Calculated properties

formula & space group & case & lab value & method & remark & result \\
\hline
C5H10N2O7P2 & P-1 & - & - & HSE06+D3 & - & longest distance from C to its first shell of neighbours 1.532 Å \\
WAlO$_4$ & C2/m & (001) in-plane biaxial strain of -1.2% & unstrained WAlO4 (C2/m): volume = 9.78 Å³/atom (diffraction) & PBEsol & - & volume 9.8 Å³ per atom \\
NbWRuNi$_5$ & Pmm2 & - & - & r2SCAN & - & volume 12.3 Å³ per atom \\
Ge2TeS3 & C2 & +1% uniaxial strain along [010], other dimensions held & - & revTPSS & doubtful & hole mass (harmonic mean over directions) 0.725 m_e \\
Sr$_2$CPNIBr & Pm & - & - & vdW-DF-C09 & - & theoretical smallest direct gap 2.997 eV \\
ReAu$_3$Cu & C2/c & with the lattice vectors of MnAu$_3$Cu & - & r2SCAN & - & density of states within about 0.2 eV of the Fermi level 0.461 states/eV per atom; spin polarisation near the Fermi level 16.97 %; largest spin moment on one atom 1.892 μB \\
FeCo$_2$Ga$_3$ & P4/mmm & (001) in-plane biaxial strain of +3% & - & WC & - & net moment 0.03 μB per atom \\
HfZrTiSe$_6$ & Cm & ε_[100] = -1%, uniaxial & - & r2SCAN+D3(BJ) & - & theoretical smallest direct gap 0.325 eV \\